Calculated properties

1. Co1 Cu1 Ni1 in No. 156: DFT (PBEsol) lattice constant a 2.463 Å, lattice constant c 6.101 Å
2. BaCdPF in P4/nmm: DFT (PBEsol) lattice constant a 4.299 Å, lattice constant c 9.411 Å, density 5.724 g/cm³, mean distance to the nearest neighbour 2.655 Å, shortest distance between two atoms 2.628 Å [experiment: a = 4.33 Å (powder)]
3. Ge1 S1 Sn1 Te1 in No. 160: DFT (PBEsol) lattice constant a 4.112 Å, lattice constant c 20.53 Å, density 5.817 g/cm³, mean distance to the nearest neighbour 2.791 Å, shortest distance between two atoms 2.746 Å
4. F1 Lu1 S1 in No. 166, Zr dopant on a Lu site (Zr(Lu)) (next to 6 S), doped with 12.5% zirconium: DFT (PBEsol) lattice constant a 3.853 Å, mean distance from the doped site to its 6 nearest neighbours 2.599 Å, change in volume per atom -1.809 %
5. Ga1 N4 Sc3 in No. 166: DFT (PBE) lattice constant a 3.170 Å, lattice constant c 30.59 Å
6. Al3Ni2 in R-3m: DFT (PBEsol) lattice constant a 2.746 Å, lattice constant c 29.79 Å, density 5.078 g/cm³, mean distance to the nearest neighbour 2.459 Å, shortest distance between two atoms 2.453 Å [experiment: Al3Ni2 (hexagonal, P-3m1): density 4.76 g/cm³]
7. Co2 Pd1 Pt1 Si2 in No. 115, Au dopant on a Pd site (Au(Pd)), substituted fraction x = 1/4: DFT (PBE) lattice constant a 3.914 Å, lattice constant c 5.471 Å, mean distance from the doped site to its 10 nearest neighbours 2.671 Å, change in volume per atom 0.774 %
8. Al1 As3 Ga2 in No. 44, Zn dopant on a Ga site (Zn(Ga)), substituted fraction x = 1/10: DFT (PBE) lattice constant a 4.050 Å, lattice constant b 12.16 Å, lattice constant c 5.745 Å, mean distance from the doped site to its 4 nearest neighbours 2.468 Å, change in volume per atom -0.217 %
9. MgSn3Zn2O6 in Pm: PBE+D3(BJ) lattice constant a 4.975 Å, lattice constant b 3.334 Å, lattice constant c 11.34 Å
10. Ga1 In3 Se2 Te2 in No. 156, Ge dopant on an In site (Ge(In)) (next to 1 In and 3 Te), substituted fraction x = 1/12: r2SCAN+D3(BJ) lattice constant a 4.100 Å, lattice constant c 17.12 Å, mean distance from the doped site to its 4 nearest neighbours 2.731 Å, change in volume per atom -0.632 %
11. Nb1 S2 Se2 W1 in No. 6, P dopant on a S site (P(S)) (site 1 of 4), doped with 12.5% phosphorus: r2SCAN+D3(BJ) lattice constant a 5.762 Å, lattice constant b 3.322 Å, lattice constant c 12.53 Å, mean distance from the doped site to its 3 nearest neighbours 2.427 Å, change in volume per atom -0.188 %
12. Al1 Cu1 O6 Ti2 in No. 146: DFT (PBE) lattice constant a 5.054 Å, lattice constant c 13.63 Å, density 4.664 g/cm³, mean distance to the nearest neighbour 1.909 Å, mean distance from Ti to its 6 nearest neighbours 2.005 Å
13. Cd3 Hg1 S1 Te3 in No. 6, I dopant on a Te site (I(Te)) (site 2 of 3), substituted fraction x = 1/12: DFT (PBEsol) lattice constant a 7.350 Å, lattice constant b 4.532 Å, lattice constant c 7.746 Å, mean distance from the doped site to its 4 nearest neighbours 3.024 Å, change in volume per atom 1.328 %
14. Mo1 Nb1 S4 in No. 8: PBE+D3(BJ) lattice constant a 11.84 Å, lattice constant b 3.234 Å, lattice constant c 5.611 Å, density 4.966 g/cm³, mean distance to the nearest neighbour 2.417 Å, β of the conventional cell 99.17 °
15. C2 Si1 W1 in No. 156: DFT (PBEsol) lattice constant a 3.094 Å, lattice constant c 16.64 Å
16. Fe, film, in (110) orientation,, thickness ≈ 8 Å: DFT (PBE) lattice constant a 2.831 Å, lattice constant b 4.004 Å, mean distance to the nearest neighbour 2.447 Å, height between the outermost atoms 6.027 Å
17. Be1 S2 Zn1 in No. 156, biaxially strained by -3% in the (0001) plane: DFT (PBE) lattice constant a 3.531 Å, lattice constant c 6.116 Å
18. H1 Na1 in No. 225: DFT (PBEsol) lattice constant a 4.791 Å, density 1.450 g/cm³, mean distance to the nearest neighbour 2.395 Å, mean distance from H to its 6 nearest neighbours 2.395 Å [experiment: a = 4.88 Å (rock salt, X-ray diffraction), density 1.4 g/cm³ (rock-salt)]
19. NiAs-type MgTe in P63/mmc, Se substituting for Te, 1 in 24: r2SCAN meta-GGA lattice constant a 4.194 Å, lattice constant c 6.849 Å, mean distance from the doped site to its 6 nearest neighbours 2.849 Å, change in volume per atom -0.874 %
20. delta′-NbN in No. 194, Ta dopant on a Nb site (Ta(Nb)), doped with 12.5% tantalum: DFT (PBEsol) lattice constant a 2.957 Å, lattice constant c 5.518 Å, mean distance from the doped site to its 6 nearest neighbours 2.182 Å, change in volume per atom -0.001 %
21. Ga1 In1 S1 Se1 in No. 160, Pb dopant on an In site (Pb(In)), substituted fraction x = 1/7: PBE+D3(BJ) lattice constant a 3.826 Å, lattice constant c 24.06 Å, mean distance from the doped site to its 4 nearest neighbours 2.770 Å, change in volume per atom 1.449 %
22. O1 Zn1 in No. 216, Al dopant on a Zn site (Al(Zn)), substituted fraction x = 1/16: DFT (PBE) lattice constant a 4.624 Å, mean distance from the doped site to its 4 nearest neighbours 1.812 Å, change in volume per atom -0.324 %
23. Mo1 S4 V1 in No. 187, As dopant on a S site (As(S)) (next to 3 Mo), substituted fraction x = 1/16: PBE+D3(BJ) lattice constant a 3.160 Å, lattice constant c 11.63 Å, mean distance from the doped site to its 3 nearest neighbours 2.543 Å, change in volume per atom -0.640 %
24. Hf1 S2 in No. 122: r2SCAN meta-GGA (remark: doubtful) lattice constant a 5.877 Å
25. BaCu2As2 in I4/mmm: r2SCAN meta-GGA lattice constant a 4.206 Å, lattice constant c 11.75 Å [experiment: a = 4.446, c = 10.07 Å]
26. C40 CrSi2 in No. 180: DFT (PBE) lattice constant a 4.405 Å, lattice constant c 6.361 Å [experiment: a = 4.431, c = 6.371 Å (hexagonal)]
27. SnSiC2 in R3m: DFT (PBE) lattice constant a 3.348 Å, lattice constant c 16.51 Å, density 5.307 g/cm³, mean distance to the nearest neighbour 1.962 Å, mean distance from Si to its 4 nearest neighbours 1.976 Å
28. N1 Ti1 Zr1 in No. 65: DFT (PBEsol) lattice constant a 6.948 Å, lattice constant b 7.610 Å, lattice constant c 3.143 Å
29. WAsI in Pm: r2SCAN+D3(BJ) lattice constant a 6.242 Å, lattice constant b 3.429 Å, lattice constant c 13.21 Å, β of the conventional cell 90.80 °
30. Ca1 Ga2 Ge1 Te1 in No. 186: DFT (PBE) lattice constant a 4.244 Å, lattice constant c 17.43 Å, density 4.639 g/cm³, mean distance to the nearest neighbour 2.711 Å, shortest distance between two atoms 2.536 Å
31. Ca2 Ge2 Sn1 in No. 127, Sb dopant on a Ge site (Sb(Ge)), doped with 25% antimony: r2SCAN meta-GGA lattice constant a 7.618 Å, lattice constant c 4.475 Å, mean distance from the doped site to its nearest neighbour 2.663 Å, change in volume per atom 5.822 %
32. C5 Si3 Ta2 in No. 8: DFT (PBE) lattice constant a 5.550 Å, lattice constant b 3.204 Å, lattice constant c 13.67 Å